formula & symmetry & method & calculated E$_{g}$ [eV] & expt. \\
\hline
β-tellurium trioxide & - & DD-r2SCANH with spin-orbit coupling & 3.85 & band gap = 3.25 eV (VF3-type rhombohedral (phase I, beta-TeO3), powder) \\
magnesium acetylide & P4$_{2}$/mnm, #136 & HSE06 & 3.77 & - \\
ordered Cs$_{0.5}$Rb$_{0.5}$Cl & Fm$\bar{3}$m, #225 & HSE06 & 6.59 & - \\
NaBaPtH3 & P63/mmc & r²SCAN & 1.38 & - \\
Ba3(BO3)(PO4) & P63mc & DD-r2SCANH with spin-orbit coupling & 6.63 & - \\
Ge1 H1 I1 Si1 & P3m1, #156 & r²SCAN & 1.15 & - \\
Br2 Cl2 K2 Mg1 & I4/mmm, #139 & HSE06 & 5.73 & - \\
Ca4 Ge7 Pd6 & Im$\bar{3}$m, #229 & r²SCAN & 0.00 & - \\
Cs2ZnBrF3 & P4mm & HSE06 & 3.95 & - \\
Cs1 Mn1 Sb1 & P4/nmm, #129 & r2SCAN+rVV10 & 0.97 & - \\
Ga3 Mg2 Pd5 & R$\bar{3}$m, #166 & PBEsol & 0.00 & - \\
Bi1 Rb1 Sr1 & P4/nmm, #129 & DD-RSH-CAM with spin-orbit coupling & 1.27 & - \\
orthorhombic tin selenide & Pnma, #62 & HSE06 & 1.04 & band gap = 0.9 eV (orthorhombic GeS type) \\
I1 Mg2 P1 & R$\bar{3}$m, #166 & HSE06 & 3.03 & - \\
Br5 Ca2 Ga1 Se1 & P3m1, #156 & HSE06 & 2.25 & - \\
Al2 Ni1 Pt1 & Fm$\bar{3}$m, #225 & r²SCAN & 0.00 & - \\